DFT-r2SCAN predicts that GaSb (gallium(III) antimonide) (ε_biax = -2.4% in the (001) plane) has a volume of 28.1 Å³ per atom.
DFT-PBEsol predicts that Al2GaNP2 in No. 156 (ε_biax = -2.25% in the (0001) plane) has a volume of 16.3 Å³ per atom.
BLYP predicts that Au (gold) has a volume of 19.5 Å³ per atom. In experiments on Au (Fm-3m), the volume is 16.88 Å³/atom (293 K, diffraction).
DFT-PBE gives zinc-blende CdS in F-43m (-0.75% biaxial strain in the (111) plane) a volume of 25.7 Å³ per atom. Experiment gives unstrained CdS (F-43m) a volume of 24.81 Å³/atom (diffraction).